Computed values

| formula | symmetry | case | functional | remark | result | measured |
|---|---|---|---|---|---|---|
| PbHg2ZnTe4 | R3m | - | PBEsol | - | electronic DOS in a window of about ±0.2 eV centered on the Fermi energy 0.366 states/eV per atom | - |
| tetragonal ZrRhAu intermetallic | I4mm | - | r2SCAN | - | crystal density 12.29 g/cm^3; avg. NN distance r_NN 2.793 Å; lattice constant a 3.446 Å; unit-cell parameter c 8.897 Å; Zr-site bond length averaged over the 14 nearest neighbours 3.031 Å | - |
| SrAuGe3 | I4mm | - | PBEsol | - | ΔH_f -0.46 eV atom⁻¹ | - |
| monoclinic C₇H₆Cl₄N₂O₂ | Cc | under 8 GPa | LDA | - | volume per atom 9.6 Å³ per atom | C7H6Cl4N2O2 (Cc) at ambient pressure: volume 13.28 Å³/atom (295 K, diffraction) |
| tetragonal Y₂ScInN₄ (yttrium scandium indium nitride) | I4̄m2 | - | HSE06 | - | calculated min. direct gap 1.880 eV; median optical transition energy 6.074 eV | - |
| rhombohedral BaSrLa₂CoTe₂O₁₂ | R3 | - | PBEsol+DMFT | - | calculated VBM–CBM gap 2.99 eV | - |
| tetragonal LuScSb (lutetium scandium antimonide) | I4/mmm | - | r2SCAN | - | ΔH_f -0.88 eV atom⁻¹ | - |
| tetragonal PbHfN₂ (lead hafnium nitride) | P4/nmm | cell parameters taken from BaHfN₂ | PBEsol | - | hole effective mass m_h* harmonically averaged over directions 0.291 m_0 | - |
| Sc2Cu6Ge | C2/m | +1.5% uniaxial strain along [100] | PBEsol | - | electronic DOS in a window of about ±0.2 eV centered on the Fermi energy 0.551 states/eV per atom; uniaxial normal stress (compression negative) 2.300 GPa | - |
| orthorhombic Hf₂WTiO₈ (hafnium tungsten titanium oxide) | C222 | - | PET-OMat-S (machine-learned potential) | without LO-TO splitting | ω_max(Γ) 807 cm-1 | - |
| cubic LaFeO3 | Pm-3m | - | PBEsol | - | net spin moment 0.54 Bohr magnetons per atom | LaFeO3 (orthorhombic perovskite, Pnma): saturation moment per atom 0.0088 μB (single crystal, in a saturating field, weak ferromagnetic moment of canted antiferromagnet) |
| hexagonal NbIr₃ intermetallic | P6₃/mmc | - | PET-OMAD-S (machine-learned potential) | - | ΔH_f -0.63 eV atom⁻¹ | - |
| inverse perovskite La₃InN | - | ε_biax = +3% in the (001) plane | AM05 | - | volume per atom 27.7 Å³ per atom | unstrained La3InN (Pm-3m): volume 26.96 Å³/atom (diffraction) |
| Ruddlesden–Popper Sr₃Ti₂O₇ | - | ε_biax = -4.5% in the (110) plane | HSE06 | - | calculated VBM–CBM gap 3.35 eV | unstrained Sr3Ti2O7 (I4/mmm): band gap 3.22 eV (powder, photoelectrochemical photocurrent spectrum) |
| monoclinic Hf₂Zr₂RuRh₃ intermetallic | Cm | - | HSE06 | doubtful: it includes the strain energy of another functional's geometry | ΔH_f -0.99 eV atom⁻¹ | - |
| tetragonal CsAu₂PO₄ | I4̄2m | - | SevenNet-0 (machine-learned potential) | without LO-TO splitting | ω_max(Γ) 825 cm-1 | - |
| tetragonal FeIr₄In₃ intermetallic | P4/mmm | cell parameters taken from FeIr₄Al₃ | WC | - | calculated VBM–CBM gap 0.00 eV | - |
| trigonal Sn₂GeSeTe₂ | P3m1 | ε_biax = -2% in the (0001) plane | HSE06 | - | calculated VBM–CBM gap 0.27 eV | - |
| cubic ScCu₄Sn intermetallic | F4̄3m | - | r2SCAN-L | - | electronic DOS in a window of about ±0.2 eV centered on the Fermi energy 0.702 states/eV per atom | - |
| monoclinic NiSbSe₄ | C2/m | - | MACE-MPA-0 (machine-learned potential) | doubtful: it includes the strain energy of another functional's geometry | ΔH_f -0.15 eV atom⁻¹ | - |
| hexagonal TlIrS₂ (thallium iridium sulfide) | P6₃/mmc | - | WC | doubtful: it includes the strain energy of another functional's geometry | ΔH_f -0.37 eV atom⁻¹ | - |
| CdO | Pm-3m | at 3 GPa | M06-SX | - | calculated VBM–CBM gap 0.00 eV | CdO (Fm-3m): optical gap 2.3 eV (undoped) |
| orthorhombic CaZnO₂ (calcium zinc oxide) | Pmmn | ε_biax = -1.2% in the (001) plane | PBEsol | doubtful | hole effective mass m_h* harmonically averaged over directions 0.857 m_0 | - |
| trigonal TiWAlC (titanium tungsten aluminum carbide) | P3̄m1 | - | rSCAN | - | electronic DOS in a window of about ±0.2 eV centered on the Fermi energy 0.316 states/eV per atom | - |